Calculated properties

Experiment gives SnTe (Fm-3m) a volume of 31.11 Å³/atom (diffraction). r2SCAN predicts that rock salt SnTe (Fm3̄m) has an average volume per atom of 32 A^3/atom.
PBE gives orthorhombic Cu₂Mn (Pnma) an average volume per atom of 13 A^3/atom.
PBEsol predicts that AlGaAs2 (Cm) has an average volume per atom of 23 A^3/atom.
In the lab, unstrained Mg (P63/mmc) shows a volume of 23.24 Å³/atom (diffraction). rSCAN gives hexagonal close-packed Mg ((112̄0) biaxial strain, ε = -3.6%) an average volume per atom of 22 A^3/atom.